First-principles data

- cubic perovskite CsPbI$_3$, under an applied pressure of 1 GPa: PBE+D3(BJ) (remark: without LO-TO splitting) highest Γ-point phonon frequency 93 cm⁻¹
- rock-salt KBr (Fm$\bar{3}$m): HSE06@PBE theoretical band gap E$_g$ 5.52 eV; vs experiment: band gap = 7.4 eV
- wurtzite GaN (P6$_3$mc), +1% biaxial strain parallel to (0001): DFT-PBEsol static dielectric constant κ 10.7; vs experiment: unstrained GaN (P63mc): static permittivity = 9 (300 K)
- orthorhombic WO$_3$ (Pbca): DFT-PBE cell parameter a 7.527 Å, b lattice parameter 7.869 Å, c lattice constant 7.717 Å, ρ 6.738 g cm⁻³; vs experiment: WO3 (P21/c): density = 7.16 g/cm³ (crystalline, approximate)